Simulation summary

formula	space group	case	method	enthalpy of formation [eV per atom]	lab value
CaPoF6	Fm-3m	-	HSE06 hybrid DFT	-2.9	-
Sb2AsBr2	C2/m	-	r2SCAN+rVV10	-0.3	-
LaFe2Ge2	I4/mmm	-	DFT (PBE)	-0.5	-
HfNi3	Pm-3m	-	r2SCAN meta-GGA	-0.5	HfNi3 (P63/mmc): formation enthalpy = -200 kJ/mol
CoWOF6	Imm2	-	DFT (PBE)	-2.3	-
Mn2TaAl	Fm-3m	-	r2SCAN meta-GGA	-0.2	-
VCr2B2C	Cmmm	spin-unpolarized	r2SCAN meta-GGA	-0.5	-
ScWO4	Cmmm	-	r2SCAN+U	-2.9	-
MnNi2Cu	I4/mmm	-	DFT (PBE)	0.0	-
TbAg3Cd3	Fmm2	-	r2SCAN meta-GGA	-0.2	-
BaFeAlO4	C2	-	r2SCAN+U	-2.8	-
MnVO(PO4)	C2/c	-	r2SCAN+U	-2.5	-